Computed values

## SrPbO2 [P21/m]
r2SCAN+rVV10 results
static dielectric constant: 11.4

## Sc2NS [R-3m]
r²SCAN results
net magnetic moment: 0.00 μB per atom

## LuBN [Cmcm]
GGA-PBE results
net magnetic moment: 0.00 μB per atom

## Lu3GaZr2F20 [P1]
HSE results
theoretical least direct gap: 8.29 eV

## TiTaTe4 [P2/m]
r2SCAN+rVV10, from the Fermi surface results
mean plasma frequency: 3.47 eV

## Rb3Cd4In6 [I4/mmm]
r2SCAN+rVV10 results
net magnetic moment: 0.00 μB per atom

## YGaTeO6 [P312]
HSE results
formation energy: -2.11 eV per atom

## TiTeSe [P-3m1]
r²SCAN results
width of the hyperbolic range of photon energy: 0.00 eV
chroma C*: 7
lightness L*: 66
redness a*: 6
yellowness b*: 4
least plasma energy over polarisations: 0.64 eV

## LiN3 [P6/mmm]
r²SCAN results
density: 1.42 g/cm³
energy above competing phases: -6 meV/atom
cohesive energy: 4.15 eV/atom
states at Fermi level: 0.38 per eV per atom
lab value: LiN3 (monoclinic, C2/m): density = 1.83 g/cm³

## Pb3P4O13 [P-1]
r²SCAN results
volume: 13.9 Å³ per atom
lab value: volume = 13.81 Å³/atom (diffraction)

## SrAl6Si4 [R-3c], wavelength: 350, thickness: 10
GGA-PBEsol results
least plasma energy over polarisations: 4.27 eV
ratio of the second-greatest to the greatest of the three principal plasma energies: 0.84
reflectance at 350 nm: 78 %
plasmonic quality −ε1/ε2 at 350 nm: 1.65
lightness L*: 92
redness a*: 0.00

## Cd2ZrF8·6H2O [C2/c]
r2SCAN, of the electrons alone, at long wavelengths results
birefringence: 0.013
refractive index: 1.530